* triclinic Li₅Cu₃Ti₃GeO₁₂ (space group P1̄): r²SCAN+U volume 10 Å³ per atom
* tetragonal GaSnSbO₆ (space group P4₂nm): DFT (r2SCAN) volume 11 Å³ per atom
* trigonal MgAl₂SnS₅ (space group P3̄m1): r²SCAN+rVV10 volume 22 Å³ per atom
* monoclinic K₂Ni₂O₃ (space group P2₁/c): r²SCAN+U volume 15 Å³ per atom
* orthorhombic LiY₂Mg₂AlB₁₂ (space group Pnma): DFT (r2SCAN) volume 10 Å³ per atom
* trigonal SrBi₂O₆ (space group P3̄1m): DFT (r2SCAN) volume 16 Å³ per atom; vs lab value: volume = 15.77 Å³/atom (diffraction)
* La5Bi3O8Se4 (space group Amm2): hybrid DFT (HSE06) volume 20 Å³ per atom
* tetragonal Zr₂MoN₂ (space group I4/mmm): DFT-PBEsol volume 13 Å³ per atom